| Formula | Symmetry | System | Functional | Remark | Result | experiment |
|---|---|---|---|---|---|---|
| CoRh₅ | P4/mmm | - | GGA-PBEsol | - | θ_D^el 514.5 K | - |
| ordered In₀.₅Ga₀.₅As₀.₂₅Sb₀.₇₅ | R3̄m | - | GGA-PBEsol | - | atomic volume 24 Å^3/atom | - |
| NbV5 | Cmmm | - | HSE06 | - | electronic density of states near the Fermi level (within about 0.2 eV) 1.161 states/eV per atom | - |
| PdPtRuSi₃ | P4mm | - | LAK | - | electronic density of states near the Fermi level (within about 0.2 eV) 0.353 states/eV per atom | - |
| YbSe (ytterbium monoselenide) | Pm3̄m | constrained to the PuSe lattice | optB86b-vdW | without LO-TO splitting | highest phonon wavenumber at q = 0 (without LO–TO splitting) 90 cm^-1 | - |
| NbW7 | P4/mmm | at 16 GPa | WC | - | electronic density of states near the Fermi level (within about 0.2 eV) 0.374 states/eV per atom | - |
| ZnCu₂Ba₂O₂S₂ | I4/mmm | - | MACE-MPA-0 (machine-learned potential) | - | Hill shear modulus 33.86 GPa; polycrystalline Young's modulus (Hill) 87.41 GPa; C11 119.6 GPa; C12 66.49 GPa; C13 40.06 GPa; C33 102.6 GPa | - |
| C₂₈H₁₀F₈Se₄ | P2₁/c | - | PBE0-1/3 | - | calculated E_g 3.2 eV | - |
| InRh₂Fe | P4/mmm | magnetic ordering: UUD | GGA-PBEsol | - | electronic density of states near the Fermi level (within about 0.4 eV) 0.842 states/eV per atom; electron spin polarization in an energy window around E_F -25.45 %; maximum atom-resolved spin moment 3.206 Bohr magnetons; energy referenced to the calculation started from parallel spins -37.29 meV per Fe atom | - |
| Mg₅SrP₄ | P3̄m1 | - | optB86b-vdW | - | hole eff. mass (directional harmonic avg.) 0.326 mₑ | - |
| SnMg₅S₄Te₂ | P3m1 | - | TASK | - | hole eff. mass (directional harmonic avg.) 0.582 mₑ | - |
| SnPbLi₂S₂Se₂ | P4̄2₁m | - | r²SCAN+rVV10 | doubtful: it includes the strain energy of another functional's geometry | configurational energy (C2 ordering taken as zero) -0.814 meV per atom | - |
| MnScGe | Pnma | - | PBEsol+DMFT | not the ground state | maximum long-time d-shell magnetic moment in the paramagnetic phase 3.192 Bohr magnetons; maximum instantaneous local moment of a d shell 3.428 Bohr magnetons | - |
| Hg₂Mg₂Sr | I4/mmm | +0.8% equibiaxial strain in (100) | r²SCAN | - | c-axis lattice parameter 12.90 angstrom; density 6.761 g/cm^3; average nearest-neighbour interatomic distance 2.997 angstrom; shortest center-to-vertex distance in the Sr coordination polyhedron 3.514 angstrom; distance from Sr to its farthest first-shell neighbor 3.972 angstrom | - |
| SnZnY₂N₄ | Pm | - | GGA-PBEsol | - | min. optical phonon freq. at Γ (imag. as negative) 58.82 cm^-1 | - |
| Ag₄Pd₄Mg | I4/mmm | +1.5% equibiaxial strain in (110) | r²SCAN | - | electronic density of states near the Fermi level (within about 0.2 eV) 0.312 states/eV per atom; E_strain 2.301 meV per atom; direction-averaged in-plane stress σ_ip (positive for tension) 1.422 GPa | - |
| YKS₂ | R3̄m | constrained to the KLaS₂ lattice | r²SCAN | - | θ_D^el 307.5 K | - |
| CoRu2Ni | P4/mmm | - | PET-OMat-S (machine-learned potential) | - | atomic volume 12 Å^3/atom | - |
| LaSbO₄ (lanthanum orthoantimonate) | I4₁/a | - | r²SCAN | - | E_form -2.6 eV/atom | - |
| ordered ZnSiP₀.₅SbAs₀.₅ | P1 | 50% unlike-species pairs, P1 ordering | GGA-PBEsol | - | atomic volume 23 Å^3/atom | - |
| TiZnAl | P63/mmc | -2% uniaxial strain along [1-100] | r²SCAN | - | E_strain 4.156 meV per atom; uniaxial tensile stress (negative in compression) -4.488 GPa | - |
| LaMg₅Sr₄ | P4/mmm | - | r²SCAN | - | atomic volume 36 Å^3/atom | - |
| HgCdBeSe₃ | P3m1 | -1% equibiaxial strain in (0001) | GGA-PBEsol | doubtful: the gap is so narrow that the bands may be inverted | hole eff. mass (directional harmonic avg.) 0.091 mₑ | - |
| HfZr2SiC4 | P3m1 | - | r²SCAN | - | density 6.143 g/cm^3; average nearest-neighbour interatomic distance 2.060 angstrom; cell length a 3.514 angstrom; c-axis lattice parameter 11.04 angstrom; mean distance between the zirconium site and the 4 closest atoms 2.174 angstrom | - |
| scheelite lutetium niobate | I4₁/a | +2.4% equibiaxial strain in (001) | SCAN | doubtful | hole eff. mass (directional harmonic avg.) 2.150 mₑ | - |
| Mo3Te4 | R-3 | - | GGA-PBEsol | - | cell length a 10.11 angstrom; c-axis lattice parameter 11.74 angstrom; density 7.661 g/cm^3; average nearest-neighbour interatomic distance 2.695 angstrom | a = 10.179, c = 11.674 Å (trigonal Chevrel phase, hexagonal setting, diffraction) |
| VB₃ | R3̄m | - | TM | - | electronic density of states near the Fermi level (within about 0.2 eV) 0.156 states/eV per atom | - |
| In2O3 | C2/m | at 8 GPa | GGA-PBEsol | - | hole eff. mass (directional harmonic avg.) 1.171 mₑ | - |
| In₂CaSiO₆ | Cc | at a pressure of 8 GPa | PET-OMat-S (machine-learned potential) | - | atomic volume 13 Å^3/atom | - |
| GaCr₂Ta | P4/mmm | - | r²SCAN | - | net magnetic moment μ 1.0 μB/atom | - |
| Zr2TiSe6 | P-31m | - | GFN1-xTB (tight binding) | doubtful: it relaxed to a cell whose proportions differ from the given one's by over 8% | atomic volume 23 Å^3/atom | - |
| Ga2Al5As7 | R3m | - | PET-OMat-S (machine-learned potential) | - | E_form -0.4 eV/atom | - |